[HSE03] Zr2Sn2S4Te3Se, sheet: theoretical band gap = 0.00 eV
[DFT (PBE)] CaHfNi2C2 in P-4m2, V_Ca^0, 24-site supercell, all Δμ = 0 relative to the elemental phases (remark: doubtful: it includes the strain energy of another functional's geometry): defect formation energy = 3.55 eV
[HSE06 hybrid DFT] MgTiO3, N substituting for O in a sheet, 1 in 18 (remark: doubtful): electron affinity = 2.88 eV
[DFT (PBEsol)] HfVS4 in C2/m, isolated sheet, 2-layer slab: theoretical band gap = 0.00 eV
[DFT-LDA] Ni4InSb in P-6m2, (11-20) surface, 4.2 Å film: work function = 4.79 eV
[revTPSS] Sc4AlGaN6 in Cmmm: mean electron mass = 0.23 m_e
[DFT-LDA] CoNiGeSi, (001)-oriented film, ~9 Å thick, indexed on the ordered crystal's axes: density of states within about 0.2 eV of the Fermi level = 0.460 states/eV per atom
[DFT (PBE)] TaN (tantalum nitride) in P63/mmc: density of states within about 0.2 eV of the Fermi level = 0.260 states/eV per atom, mean Fermi velocity = 4.780 10⁵ m/s
[SevenNet-0+D3(BJ) (machine-learned potential)] ZrNF (zirconium nitride fluoride) in F-43m, (110) face, 9.1 Å slab: surface energy = 1.09 J/m2
[DFT (PBEsol)] ZrS2 (zirconium disulfide) in P21/c, (001) face, 15.6 Å slab: mean distance to the nearest neighbour = 2.488 Å, distance between the film's outermost nuclei = 14.80 Å, shortest distance between two atoms = 2.351 Å
[DFT (PBEsol)] ThZn4 in I4/mmm, V_Zn^0 (5-fold site), biaxially strained by -1.5% in the (001) plane, cell of 25 atoms: mean outward shift of the defect site's first shell of neighbours = -0.251 Å, largest shift of a host atom = 0.355 Å
[DFT-LDA] Ge2STe in Pm, V_S^0, 32-site supercell, all Δμ = 0 relative to the elemental phases: defect formation energy = 2.05 eV
[DFT (PBEsol)] TiIrSi2 in P21/m, (010) surface, 6.0 Å film: surface energy = 1.65 J/m2
[BLYP] InI in Cmcm, (001) surface, 11.7 Å film: electron affinity = 3.32 eV
[DFT (PBEsol)] anatase titanium dioxide in I41/amd, (100) face, 3.8 Å slab (remark: doubtful: it includes the strain energy of another functional's geometry): surface energy = 0.56 J/m2; vs experimental value: TiO2 (anatase, I41/amd): mean surface energy = 0.7 J/m²
[r2SCAN meta-GGA] rock-salt hafnium nitride, P_N, site fraction 1/16: lattice constant a = 4.562 Å, mean distance from the doped site to its 6 nearest neighbours = 2.409 Å, change in volume per atom = 3.413 %
[DFT (PBEsol)] GaP (gallium phosphide), (110) face, 9.7 Å slab: electron affinity = 4.46 eV; vs experimental value: electron affinity = 3.74 eV ((110) face, photoemission ionisation energy less the band gap)
[DFT (PBE)] WP (tungsten phosphide), (100)-oriented film, ~9 Å thick, outermost P replaced by C: mean distance to the nearest neighbour = 2.310 Å, height between the outermost atoms = 6.455 Å, distance from a replaced site to the nearest atom of the rest of the film = 2.206 Å
[DFT (PBEsol)] Ga3AlAs4 in P3m1, (11-20) face, 8.0 Å slab: surface energy = 0.62 J/m2
[DFT (PBE)] Hf2S (dihafnium sulfide) in P63/mmc, O_S, site fraction 1/8: density of states within about 0.4 eV of the Fermi level = 0.419 states/eV per atom
[PET-MAD-S 1.6 (machine-learned potential)] InGaAl2Sb4 in Cm: shear modulus (Hill average) = 25.67 GPa, Young's modulus (Hill average) = 65.36 GPa, Poisson's ratio (Hill average) = 0.273, Vickers hardness (empirical estimate) = 3.876 GPa, longitudinal speed of sound in a polycrystal = 4.093 km/s, transverse speed of sound in a polycrystal = 2.287 km/s
[SevenNet-l3i5 (machine-learned potential)] HfTiSi2 in P21/m, (010) surface, 7.3 Å film: surface energy = 1.89 J/m2
[DFT (PBE)] Ti2C in R-3m: density of states within about 0.2 eV of the Fermi level = 0.642 states/eV per atom, mean Fermi velocity = 2.856 10⁵ m/s
[WC] BeZn2S2Se in P3m1, (11-20) surface, 3.7 Å film (remark: doubtful: it includes the strain energy of another functional's geometry): surface energy = 0.46 J/m2
[DFT (PBEsol)] ZrSe2 (zirconium diselenide) in Pca21: volume = 22.5 Å³/atom
[MACE-MPA-0 (machine-learned potential)] AgAuIn2O4 in P-6m2: energy of formation = -1.15 eV/atom
[DFT (PBE)] MnFe2Co in P4mm, (110) surface, 6.0 Å film: work function = 4.72 eV
[DFT (PBE)] PtSeTe in P-3m1, Pt_Se^0, 24-site supercell: density of states within about 0.4 eV of the Fermi level = 0.359 states/eV per atom
[DFT (PBE)] Ge3Si3N8 in R3: theoretical widest gap near the Fermi level = 3.132 eV, theoretical gap between filled and empty levels = 3.132 eV
[PBE+SOC] TaNbC2 in P-6m2, (11-20) face, 5.5 Å slab (remark: doubtful): density of states within about 0.2 eV of the Fermi level = 0.265 states/eV per atom
[PET-OMAD-S (machine-learned potential)] parkerite-type Pd3Bi2Se2: energy of formation = -0.38 eV/atom
[r2SCAN+D3(BJ)] W2S3Se in Pm, sheet, 1 layer: mean electron mass = 0.31 m_e